Ni3LiO4 (space group Pm-3m) by r2SCAN => cell volume per atom 8 Å³ per atom
molybdic oxide (space group P2_1) by r²SCAN+U => cell volume per atom 15 Å³ per atom; vs experiment: MoO3 (Pnma): volume 12.69 Å³/atom (diffraction)